Computed values

[SevenNet-0 (machine-learned potential)] IrRh2Pt in I-4m2: elastic tensor component C44 = 94.17 GPa, Poisson's ratio ν_H in the Hill approximation = 0.388, longitudinal sound velocity v_l (polycrystalline) = 4.505 km/s, S-wave velocity of the polycrystalline material = 1.928 km/s, elastic Debye temperature θ_D = 264.9 K
[DFT-PBEsol] AuCu in P213: cell volume per atom = 14.6 Å³ per atom [measured: AuCu (P4/mmm): volume = 14.39 Å³/atom (diffraction)]
[r2SCAN+D3(BJ)] SrZrP2O8 in C2/m: calculated minimum direct energy gap = 4.731 eV
[LAK] molybdenum in Fddd: calculated electronic band gap = 0.00 eV [measured: Mo (Im-3m): band gap = 0 eV (a metal, no gap)]
[HSE03+SOC] Ta2WCN2 in Pm, lattice fixed to that of Ta2NbCN2: calculated electronic band gap = 0.00 eV
[DFT (LDA)] Si2GeAl in Cm: ΔH_f = 0.18 eV atom⁻¹
[DD-RSH-CAM] Ga4BP5 in R3m: calculated minimum direct energy gap = 1.435 eV
[DFT-HSE06] CsInSe2 in C2/c (remark: doubtful: it relaxed to a cell whose proportions differ from the given one's by over 8%): ΔH_f = -1.06 eV atom⁻¹
[DFT (LDA)] Ga2Al5As2Sb5 in R3m: cell volume per atom = 26.7 Å³ per atom
[r2SCAN+rVV10] CaZnO2 in P4/mmm: density of electronic states g(E) within roughly 0.2 eV on either side of the Fermi level = 0.045 states/eV per atom
[r2SCAN+rVV10] W2MnCr3 in Amm2: cell volume per atom = 12.7 Å³ per atom
[PET-MAD-S 1.6 (machine-learned potential)] BaTe in Pm-3m: cell volume per atom = 37.9 Å³ per atom [measured: BaTe (Fm-3m): volume = 42.62 Å³/atom (diffraction)]
[DD-RSH-CAM] h-boron nitride: calculated electronic band gap = 6.60 eV [measured: band gap = 6.0 eV (hexagonal (α-BN), approximate)]
[DFT (LDA)] Al4BAs3P2 in R3m: hole effective mass (harmonic mean over directions) = 0.248 m_e
[N12-SX] NbRhSn half-Heusler: calculated minimum direct energy gap = 1.808 eV
[PET-OMat-S (machine-learned potential)] TiCoAg in I4mm: ΔH_f = -0.09 eV atom⁻¹
[DFT (LDA)] ScSiTe3 in P-31m (remark: without LO-TO splitting): highest phonon wavenumber at q = 0 (without LO–TO splitting) = 518 1/cm
[DFT (LDA)] TaRh2Al in P4/mmm: density of electronic states g(E) within roughly 0.2 eV on either side of the Fermi level = 0.489 states/eV per atom, average v_F = 6.113 10⁵ m/s, VRH shear modulus G = 119.8 GPa, Young's modulus (Voigt–Reuss–Hill average) = 309.4 GPa, elastic tensor component C11 = 428.7 GPa, elastic tensor component C12 = 134.1 GPa
[DFT (LDA)] CoAl2 in Fm-3m: ΔH_f = -0.30 eV atom⁻¹
[N12] Al4P2AsSb in Amm2, under biaxial strain of -0.75% in the (001) plane: strain energy = 1.334 meV/atom, mean in-plane stress (negative in compression) = -0.922 GPa
[DFT-PBEsol] MnCo3B2 in Fmm2: net spin moment = 0.85 μB per atom
[DFT-PBEsol] β-lithium antimonide, shear strain of +1.2% between the [110] and [001] directions (remark: without LO-TO splitting): highest phonon wavenumber at q = 0 (without LO–TO splitting) = 351 1/cm
[GW (G0W0@r2SCAN)] Ca2In3GaTe8 in Pm, under biaxial strain of +2.4% in the (010) plane: calculated electronic band gap = 1.72 eV
[DFT-HSE06] LuInSe2 in R3m: cell volume per atom = 27.9 Å³ per atom
[r2SCAN+rVV10] Sc2InAlN4 in R-3m (remark: doubtful: it includes the strain energy of another functional's geometry): ΔH_f = -1.44 eV atom⁻¹
[DFT-PBEsol] silver diphosphide in P21/c: lowest zone-centre optic mode frequency (negative when imaginary) = 56.28 1/cm, average lattice thermal conductivity at 300 K = 1.418 W m-1 K-1, average κ_L at 300 K (isotopically pure) = 1.419 W m-1 K-1 [measured: thermal conductivity = 1.2 W/(m K) (polycrystal, 295 K, less the electrons' part, lattice part of the measured thermal conductivity)]
[DFT-PBEsol] vanadium aluminum carbide MAX phase in P63/mmc, -3% [11-20] uniaxial strain: lowest zone-centre optic mode frequency (negative when imaginary) = 110.4 1/cm
[r2SCAN+D3(BJ)] BaLaAl2Ge2 in P-3m1 (remark: doubtful: it includes the strain energy of another functional's geometry): ΔH_f = -0.67 eV atom⁻¹
[DFT-PBEsol] Pb2CdS3 in Immm, under biaxial strain of +1.5% in the (001) plane: strain energy = 3.703 meV/atom, mean in-plane stress (negative in compression) = 1.643 GPa
[MACE-MPA-0 (machine-learned potential)] Hf2NbV5S12 in P1: cell volume per atom = 19.7 Å³ per atom
[PET-MAD-S 1.6 (machine-learned potential)] SnSi7 in P3m1, under biaxial strain of +1.2% in the (0001) plane: cell volume per atom = 22.2 Å³ per atom
[r2SCAN+D3(BJ)] InGaSSe in R3m: cell parameter a = 3.788 angstrom, unit-cell edge length c = 24.35 angstrom, volumetric mass density = 4.867 g/cm3, average nearest-neighbor distance = 2.494 angstrom, shortest Se–neighbor distance in the first coordination shell = 2.593 angstrom, longest Se–X distance (X = first-shell neighbor) = 2.593 angstrom